Simulation summary

We ran DFT (r2SCAN) on KMgBi (P4/nmm) (at 8 GPa) and found that its unit-cell edge length a is 4.588 Å, its cell parameter along the c axis is 7.742 Å, its mass per unit volume is 5.552 g/cm^3, its mean nearest-neighbor separation is 3.006 Å, its smallest first-neighbour distance of potassium is 3.303 Å and its longest K bond length in the first coordination shell is 3.570 Å. Experimentally, KMgBi (P4/nmm) at ambient pressure has a = 4.881, c = 8.377 Å (295 K, powder X-ray diffraction).